First-principles data

crystal	symmetry	case	theory	remark	result	lab value
ScZnGa	P6$_{3}$mc, no. 186	-	r²SCAN+rVV10	-	volumetric mass density 5.80 g/cc; decomposition energy ΔE$_{d}$ (compound minus competing phases) -52 meV/atom; atomization energy per atom 3.60 eV/atom; N(E$_{F}$) 0.15 per eV per atom	-
CaNbO$_{3}$(OH)	P2$_{1}$, no. 4	-	DD-r²SCANH with spin-orbit coupling	-	lowest direct band-to-band transition energy minus band gap in DD-r2SCANH 0.00 eV	-
YMgPtIn4	P4/mmm	-	r2SCAN meta-GGA	-	magnetization M 0.00 μ_B/atom	-
LuS$_{3}$	Cmcm, no. 63	-	r²SCAN+rVV10	-	width of the photon-energy interval showing hyperbolic behaviour 2.69 eV; CIELAB chroma 8; CIE L* 85; a* (CIE 1976 L*a*b*) -3; b* (yellowness/blueness) 7; minimum plasma frequency over polarization directions 0.39 eV	-
NaClO$_{2}$	C2/c, no. 15	-	r2SCAN meta-GGA	-	computed bandgap 2.95 eV	-
ScAlN2	Pmc21	-	r2SCAN meta-GGA	-	mean atomic volume 12.1 Å^3/atom	-
rocksalt GeSe	Fm$\bar{3}$m, no. 225	-	r²SCAN+D4	-	volumetric mass density 5.75 g/cc; decomposition energy ΔE$_{d}$ (compound minus competing phases) 84 meV/atom	GeSe (Pnma): density = 5.6 g/cm³
Ac$_{2}$GeTe$_{7}$	Cmm2, no. 35	wavelength: 633, thickness: 10	r2SCAN meta-GGA	-	minimum plasma frequency over polarization directions 0.65 eV; optical transmission window width above the lowest-energy plasmon 0.00 eV; reflectivity R(λ = 633 nm) 41 %; plasmonic figure of merit −ε′/ε″ at 633 nm 0.00; CIE L* 67; a* (CIE 1976 L*a*b*) 6	-
ordered LiSn$_{0.5}$Si$_{0.5}$S$_{2}$	Cm, no. 8	-	r²SCAN+rVV10	-	mean atomic volume 20.5 Å^3/atom	-
Li$_{6}$Pt$_{7}$Al$_{16}$	Fm$\bar{3}$m, no. 225	-	r²SCAN, for the best-conducting or the mean polarisation	above a zero of ε1 at 1.84 eV that is too damped to count	E$_{pl}$ of the lowest plasmon mode (best-conducting or average polarization) 17.21 eV	-
K$_{2}$AgBi	Cmcm, no. 63	-	HSE06 hybrid DFT	-	computed smallest direct band-gap energy E$_{g}$,dir 1.48 eV; volumetric mass density 4.48 g/cc; decomposition energy ΔE$_{d}$ (compound minus competing phases) -27 meV/atom	-
Li$_{5}$NdB$_{16}$O$_{28}$	P1, no. 1	-	r2SCAN meta-GGA	-	direction-averaged CLTE at room temperature (full QHA with r2SCAN) 4.7 ×10⁻⁶ K⁻¹; proportion of the positive part of the thermal expansion coefficient α at room temperature cancelled by phonons with Grüneisen parameter γ < 0, from the r2SCAN functional 18 %	-
CaBC	P-6m2	wavelength: 633, thickness: 10	DFT (PBEsol)	-	minimum plasma frequency over polarization directions 4.44 eV; reflectivity R(λ = 633 nm) 26 %; plasmonic figure of merit −ε′/ε″ at 633 nm 0.00; CIE L* 53; a* (CIE 1976 L*a*b*) 6; b* (yellowness/blueness) 2	-
Zr$_{2}$CSb$_{2}$	P$\bar{3}$m1, no. 164	-	r²SCAN+rVV10	-	volumetric mass density 6.78 g/cc; atomization energy per atom 5.75 eV/atom; N(E$_{F}$) 0.293 per eV per atom	-
Be$_{2}$PdS$_{3}$	P$\bar{4}$m2, no. 115	-	strained cells' stresses (r²SCAN)	-	longitudinal elastic modulus (AMSET input) 157 GPa	-
RbCaI3	R-3c	-	r²SCAN+rVV10	-	mean atomic volume 43.6 Å^3/atom	-
LaO(ClO$_{2}$)	Pcca, no. 54	-	r²SCAN+rVV10	-	lowest optical phonon frequency 72 cm^-1; highest zone-centre phonon wavenumber with the longitudinal-optical (LO) correction 869 cm^-1; total width Δω of the hyperbolic spectral ranges 301 cm^-1; lowest IR-active phonon frequency 72 cm^-1	-
La$_{2}$Th	Immm, no. 71	-	r2SCAN meta-GGA	-	mean atomic volume 34.8 Å^3/atom	-
β-Ag$_{3}$VO$_{4}$	-	-	r²SCAN+rVV10	-	mean atomic volume 14.9 Å^3/atom	Ag3VO4 (C2/c): volume = 14.55 Å³/atom (153 K, diffraction)
Rb$_{2}$Ge$_{2}$Se$_{5}$	C2/c, no. 15	-	r²SCAN+rVV10	-	mean atomic volume 32.1 Å^3/atom	-
MgPd$_{5}$In$_{3}$Si	R3m, no. 160	-	DFT (PBEsol)	-	volumetric mass density 9.54 g/cc; N(E$_{F}$) 0.32 per eV per atom	-
KCdP	P4/nmm, no. 129	-	r²SCAN+rVV10	-	volumetric mass density 3.99 g/cc; decomposition energy ΔE$_{d}$ (compound minus competing phases) -93 meV/atom; atomization energy per atom 2.41 eV/atom	-
Cs$_{2}$HfF$_{6}$	P$\bar{3}$m1, no. 164	-	rev-vdW-DF2	-	volumetric mass density 5.27 g/cc; decomposition energy ΔE$_{d}$ (compound minus competing phases) -46 meV/atom	-
CuGaGe$_{2}$P$_{4}$	P$\bar{4}$2c, no. 112	-	r2SCAN meta-GGA	-	volumetric mass density 4.32 g/cc; decomposition energy ΔE$_{d}$ (compound minus competing phases) 13 meV/atom; atomization energy per atom 3.74 eV/atom	-
VO(AsO$_{4}$)	P4/n, no. 85	-	r²SCAN, of the electrons alone, at long wavelengths	-	optical anisotropy Δn 0.418; n 2.120	-
Na2PdCl4	Cmmm	-	HSE06 hybrid DFT	-	computed smallest direct band-gap energy E$_{g}$,dir 1.99 eV	-
Tc$_{4}$CoGe$_{3}$	P4/mmm, no. 123	-	r2SCAN meta-GGA	-	mean atomic volume 13.5 Å^3/atom	-
SrBiI	P2$_{1}$/m, no. 11	-	r²SCAN+rVV10	-	E$_{f}$ -1.37 eV/atom	-
CsCl-type MgPd	-	-	r2SCAN meta-GGA	-	E$_{f}$ -0.72 eV/atom	-
Si$_{4}$OCl$_{4}$	Pm, no. 6	-	r²SCAN+D4	-	E$_{f}$ -1.18 eV/atom	-
Cd$_{3}$O(OH)$_{4}$	P$\bar{3}$m1, no. 164	-	DD-r²SCANH with spin-orbit coupling	-	computed bandgap 3.65 eV	-
ordered Mg$_{0.5}$Cd$_{0.5}$O$_{2}$H$_{2}$	P$\bar{3}$m1, no. 164	-	r²SCAN+rVV10	-	mean atomic volume 8.8 Å^3/atom	-